Simulation summary

Crystal & Space group & System & measured & Theory & Remark & Result \\
\hline
pyrochlore lanthanum dititanate & Fd-3m, no. 227 & uniaxial strain ε = +1.5% along [110] & unstrained La2Ti2O7 (monoclinic perovskite, P21): band gap 3.8 eV & PBEsol & - & calculated smallest direct gap 2.881 eV \\
MoNW & P2/m, no. 10 & strained +4.5% in shear between [010] and [100] & - & r2SCAN & - & density of states within about 0.2 eV of the Fermi level 0.545 states/eV per atom; energy relative to the unstrained cell 7.637 meV/atom; shear stress 4.539 GPa \\
LiO$_{6}$RbTa$_{2}$ & R32, no. 155 & - & - & PBE & doubtful: it includes the strain energy of another functional's geometry & formation energy -2.6 eV/atom \\
AsGa$_{2}$P & P3m1, no. 156 & +4.5% isotropic strain within the (0001) plane & - & r2SCAN & - & volume 23 Å³/atom \\
gold monoiodide & P4$_{2}$/ncm, no. 138 & - & volume 32.48 Å³/atom (diffraction) & vdW-DF-C09 & - & volume 30 Å³/atom \\
CdMg$_{2}$O$_{6}$Zn$_{3}$ & Cm, no. 8 & uniaxial strain ε = -2.25% along [001] & - & r2SCAN & without LO-TO splitting & highest zone-center phonon frequency 592 cm-1 \\
Pb$_{5}$S$_{2}$Se$_{2}$Te & I-4m2, no. 119 & - & - & SevenNet-l3i5 (machine-learned potential) & - & formation energy -0.4 eV/atom \\
trigonal Te & P3121 & +2.4% uniaxial strain along [1-100] & Te (P3121): band gap 0.34 eV (at 10 K, by optical absorption, on a single crystal) & r2SCAN & - & calculated band gap 0.6 eV \\